DFT results

Experimentally, RuP4 (P-1) has a band gap of 0.64 eV (h, triclinic, powder, 400 to 550 K, thermal gap, twice the resistivity activation energy, resistivity vs temperature). When beta-ruthenium tetraphosphide (space group #2) is calculated with HSE, the computed band gap is 1.9 eV.
When NaBr (Fm-3m) is measured, the C44 is 10.15 GPa (NaCl type, single crystal, 298 K, adiabatic). When rock-salt sodium bromide is calculated with HSE06+D3, the C33 is 57.6 GPa, the C44 is 10.9 GPa and the C66 is 10.9 GPa.
Measurements on Sb5O7I (P21/c) find a volume of 19.20 Å³/atom (diffraction). When Sb5O7I (space group P21/c) is calculated with SCAN, the average volume per atom is 20 Å³ per atom.
Experimentally, PtAs2 (Pa-3) has a formation enthalpy of -176 kJ/mol (give or take 0.051, at 298 K, from decomposition pressures by torsion effusion). When platinum diarsenide (space group #205) is calculated with vdW-DF-cx, the ΔHf is -0.5 eV/atom.
When SrPbO3 (Pnma) is measured, the volume is 14.54 Å³/atom (diffraction). When orthorhombic strontium plumbate (space group #62) is calculated with GGA-PBEsol, the average volume per atom is 15 Å³ per atom.
We ran OFR2 on marcasite ruthenium diphosphide and found that its ΔHf is -0.7 eV/atom.
In the lab, AgInTe2 (I-42d) shows a = 6.42, c = 12.59 Å (chalcopyrite, 298 K). We ran GGA-PBE on chalcopyrite silver indium telluride and found that its a-axis length is 6.567 angstrom and its lattice parameter c is 12.993 angstrom.
We ran vdW-DF3-opt2 on RbBa2P5O15 (space group #7) and found that its ΔHf is -2.6 eV/atom.
Experimentally, CsErZnTe3 (Cmcm) has a band gap of 2.12 eV (approximate value). When CsErZnTe3 (space group #63) (structure relaxed with r2SCAN+rVV10) is calculated with r2SCANh (remark: 4f levels left out), the computed band gap is 2.2 eV.
As measured, Cs2AgInCl6 (Fm-3m) has a = 10.47 Å (cubic double perovskite (elpasolite), 300 K, powder XRD). When cesium silver indium chloride double perovskite is calculated with revTPSS, the a-axis length is 10.540 angstrom.
In the lab, NaF (Fm-3m) shows a formation enthalpy of -573.6 kJ/mol (villiaumite, 298 K). We ran LDA on rock-salt NaF (space group Fm-3m) and found that its ΔHf is -2.9 eV/atom.
When Ti2Ag (space group I4/mmm) is calculated with optB88-vdW, the average volume per atom is 17 Å³ per atom.
Experimentally, HoMnO3 (P63cm) has an optical gap of 1.35 eV (powder, absorption edge). When holmium manganite (space group #185) is calculated with rev-vdW-DF2 (remark: 4f levels left out), the computed minimum vertical gap between the valence and conduction bands is 0.61 eV.
When titanium beryllide (space group #139) is calculated with rVV10, the ΔHf is -0.1 eV/atom.
As measured, BiNbO4 (Pnna) has a band gap of 3.08 eV (powder, diffuse reflectance). When bismuth niobate (space group #52) is calculated with B3LYP, the computed band gap is 4.8 eV.
Experimentally, KMgF3 (Pm-3m) has a bulk modulus of 75.1 GPa (adiabatic). We ran HSEsol on perovskite KMgF3 (space group Pm-3m) and found that its incompressibility is 78 GPa.
When Hf2Au (space group #139) is calculated with GGA-PBEsol, the ΔHf is -0.4 eV/atom.
As measured, Zr3Au (Pm-3n) has a = 5.482 Å (A15). We ran HSE06+D3 on A15 Zr3Au and found that its a-axis length is 5.404 angstrom.
When Sr3Ga3TaSi2O14 (P321) is measured, the static permittivity is 11.8 (langasite type, single crystal, along a, 298 K). We ran BLYP on Sr3Ga3TaSi2O14 (space group P321) and found that its static εr is 15.
In experiments on CdF2 (Fm-3m), the highest zone-centre phonon is 315 cm⁻¹ (300 K, Raman scattering). We ran vdW-DF-cx on fluorite cadmium fluoride (space group #225) (remark: without LO-TO splitting) and found that its highest optical phonon frequency at Γ is 304 1/cm.
Measurements on Sm2Mn3Sb4S12 (C2/m) find an optical gap of 1.5 eV. When Sm2Mn3Sb4S12 (space group #12) is calculated with r2SCANh (remark: 4f levels left out), the computed minimum vertical gap between the valence and conduction bands is 2.07 eV.
In experiments on YAl2 (Fd-3m), the formation enthalpy is -160 kJ/mol (give or take 0.026, at 298 K, by high-temperature Calvet calorimetry). When yttrium dialuminide (space group #227) is calculated with r2SCAN+D4, the ΔHf is -0.6 eV/atom.
We ran B3LYP on double perovskite Ba2CoWO6 and found that its ΔHf is -2.6 eV/atom.
When strontium thiogallate (space group #70) is calculated with HSE06+D3, the average volume per atom is 22 Å³ per atom.
When pyrite-type zinc disulfide (single point on the r2SCAN geometry) is calculated with QSGW with the vertex, the computed minimum vertical gap between the valence and conduction bands is 3.36 eV.
When aluminate sodalite Ca4Al6WO16 (space group #217) is calculated with PBE0, the ΔHf is -3.0 eV/atom.
In experiments on GaP (F-43m), the static permittivity is 11.1 (zincblende, 300 K). When 3C-gallium phosphide is calculated with HSE, the static εr is 11.
When Lu2O3 (Ia-3) is measured, the bulk modulus is 161 GPa (powder, sonic resonance). When C-type lutetium oxide is calculated with revPBE+D3, the incompressibility is 151 GPa.
In experiments on CeRu2Si2 (I4/mmm), a = 4.19, c = 9.78 Å. We ran HSE on CeRu2Si2 (space group I4/mmm) and found that its a-axis length is 4.204 angstrom and its lattice parameter c is 9.792 angstrom.
When Mo3Sb7 (space group Im-3m) is calculated with r²SCAN, the spin contribution to the Mo magnetic moment is 0.00 μ_B.
As measured, ZnSiP2 (I-42d) has a bulk modulus of 97.5 GPa (powder). We ran RPBE on chalcopyrite zinc silicon phosphide (space group #122) and found that its incompressibility is 78 GPa.
We ran r2SCAN+rVV10 on CsGdZnTe3 (space group #63) and found that its spin contribution to the Gd magnetic moment is 7.02 μ_B.